DFT results

- Ag2S (100) surface [#63], 9.3 Å thick film: PBEsol calculated smallest direct gap 1.577 eV; vs measured: bulk Ag2S (monoclinic, P21/c): band gap 1.0 eV
- LaYO3 [#156]: HSE06@PBE calculated smallest direct gap 6.314 eV
- corundum-type In2O3 (0001) surface, 9.8 Å thick film: HSE06@PBE calculated smallest direct gap 2.650 eV; vs measured: bulk In2O3 (cubic bixbyite, Ia-3): band gap 2.7 eV (single crystal, photoemission)
- Sc2TaNbO8 (001) surface [#71], 6.8 Å thick film: PBEsol calculated smallest direct gap 3.261 eV
- ZrGeTe4 [#36]: HSE06@PBE calculated smallest direct gap 1.008 eV
- AgAlTe2 [#122]: HSE06@PBE calculated smallest direct gap 2.148 eV; vs measured: band gap 2.27 eV (chalcopyrite, 300 K)
- ordered Ga0.75Al0.25As (11-20) surface [#160], 8.0 Å thick film: PBEsol calculated smallest direct gap 1.387 eV; vs measured: Ga0.75Al0.25As (alloy, F-43m): band gap 1.81 eV (film, 300 K, direct, reflectivity)
- YPO4, (100) film, about 10 Å thick, with Se for the outermost O: PBE0@PBE calculated smallest direct gap 3.726 eV
- 1T-HfSe2: LDA (remark: doubtful: the gap is so narrow that the bands may be crossed or inverted) calculated smallest direct gap 1.240 eV; vs measured: smallest direct gap 2.02 eV (1T, reflectivity)
- GeSi2 [#12]: HSE06 calculated smallest direct gap 1.696 eV
- Sb2Se3 [#62], two-dimensional crystal, N = 2 layers: PBE0@PBE calculated smallest direct gap 1.944 eV; vs measured: bulk Sb2Se3 (Pnma): smallest direct gap 1.22 eV
- MgZnSSe (11-20) surface [#156], 6.1 Å thick film: RPBE calculated smallest direct gap 2.765 eV
- ordered Mo0.25W0.75S2 [#160], two-dimensional crystal, thickness 1 layer: r2SCAN calculated smallest direct gap 1.894 eV; vs measured: Mo0.25W0.75S2 (alloy, P63/mmc): band gap 2.27 eV (1 layer, 300 K, scanning tunnelling spectroscopy)
- InGaMgO4 (11-20) surface [#160], 6.7 Å thick film: r2SCAN calculated smallest direct gap 2.373 eV
- ordered In0.5Ga0.5Se [#160], two-dimensional crystal, N = 4 layers: PBE0@PBE calculated smallest direct gap 1.743 eV
- ordered Ge0.5Si0.5O2 (010) surface [#65], 15.3 Å thick film: r2SCAN calculated smallest direct gap 3.133 eV